| formula | space group | system | measured | method | remark | result |
|---|---|---|---|---|---|---|
| Ba2Ag5LaSe5S | Cm | +0.5% biaxial strain in the (010) plane | - | hybrid DFT (HSE06) | - | calculated energy band gap 1.99 eV |
| MAX-phase Ti2CGe | - | +1% biaxial strain in the (10-10) plane | - | MACE-MPA-0 (machine-learned potential) | - | volume 13.6 Å³ per atom |
| tetragonal PdNiCo4Y6 | I4/mmm, No. 139 | +2.4% uniaxial strain along [100], other dimensions held | - | DFT (PBEsol) | - | minimum optical phonon frequency ω_min at the Γ point (imaginary modes negative) 60.32 cm-1 |
| tetragonal Rh (rhodium) | I4/mmm, No. 139 | - | Rh (Fm-3m): band gap 0 eV (a metal, no gap) | HSE12 | - | calculated energy band gap 0.00 eV |
| monoclinic NbYS4 | P2/c, No. 13 | - | - | OFR2 | - | calculated energy band gap 0.79 eV |
| Ga3AlN3Sb | Cm | +2.4% biaxial strain in the (001) plane | - | DFT (r2SCAN) | - | ΔE vs. the undeformed cell 8.695 meV per atom; average in-plane stress (tensile positive) 3.920 GPa |
| BiAsSe | C2/m | at 2 GPa | - | rVV10 | without LO-TO splitting | maximum zone-center phonon frequency (no LO-TO splitting) 202 cm-1 |
| Ca3PbS4 | P4/mmm | at 2 GPa | - | PET-OMAD-S (machine-learned potential) | - | volume 22.6 Å³ per atom |